DFT results

## (100)-oriented ordered In0.75Ga0.25Sb surface [P-43m, #215]
r²SCAN+rVV10 results
surface energy σ: 0.7 J/m²

## Er3GaS6 [Cmc21]
r2SCAN results
bulk modulus K: 73 GPa

## ZrLa4N4 [R-3m, #166]
r²SCAN, for the best-conducting or the mean polarisation results
remark: above a zero of ε1 at 2.12 eV that is too damped to count
lowest plasmon excitation energy (polarization-averaged or polarized along the best-conducting direction): 12.44 eV

## GeSb4S7 [P-3m1]
HSE06+D3 results
magnetization M: 0.0 μB per atom

## Zr4AsTe5 [C2/m, #12], spin-orbit: if heavy
Ziman's formula (on r²SCAN's electron-phonon coupling, with PBEsol's spin-orbit correction) results
d ln ρe-ph/dT at T = 300 K (r2SCAN, SOC-corrected where applicable): 0.348 % per K

## Pt2AuPb4 [R-3m]
r2SCAN results
bulk modulus K: 83 GPa

## RuCoNdSi2 [I-4m2, #119]
r2SCAN results
remark: 4f moments left out
magnetization M: 0.0 μB per atom

## AlO(OH) [Pmn21]
r2SCAN results
bulk modulus K: 172 GPa
experiment: bulk modulus = 162.9 GPa (single crystal, Brillouin scattering)

## CuRbTe3 [C2/c, #15]
HSE06 results
theoretical energy band gap: 0.0 eV

## 4Ha-niobium(IV) selenide, double counting: fixed, kelvin: 600, wavelength: 633
r²SCAN+DMFT at 600 K with no U on the anions and a fixed double counting, paramagnetic, from the conductivity under 0.5 eV results
plasma energy ħω_p from σ1(ω) below 0.5 eV in dynamical mean-field theory: 2.54 eV

## Zn2SnSiN4 [Pmn21]
r2SCAN results
volume per atom: 12 Å3/atom

## calcium indium oxide [Fd-3m, #227]
r²SCAN+U results
theoretical direct band gap: 2.64 eV
experiment: CaIn2O4 (orthorhombic, Pnma): band gap = 3.88 eV (powder, diffuse reflectance)

## (10-13)-oriented ZnAgZr surface [P6_3/mmc, #194]
r2SCAN results
work function Φ: 4.0 eV

## Ni2Fe7 [P-3m1, #164]
r2SCAN results
volume per atom: 12 Å3/atom

## Sn2Sr3O7 [Cmc2_1, #36]
Boltzmann equation in r²SCAN results
ratio of coherence conductivity κc to total lattice thermal conductivity κL at 300 K (BTE with the r2SCAN functional): 23.70 %
κL anisotropy (max/min) at 300 K from the r²SCAN phonon BTE: 1.37
lowest principal lattice thermal conductivity at 300 K from the phonon Boltzmann equation with r2SCAN force constants: 2.04 W/m-K
mean phonon Γ/ω at 300 K (r2SCAN BTE): 3.76 %
average lattice thermal conductivity at 300 K from the Boltzmann transport equation with r2SCAN: 2.41 W/m-K

## (100)-oriented Hf3SiO8 surface [C2, #5]
r2SCAN results
surface energy σ: 1.5 J/m²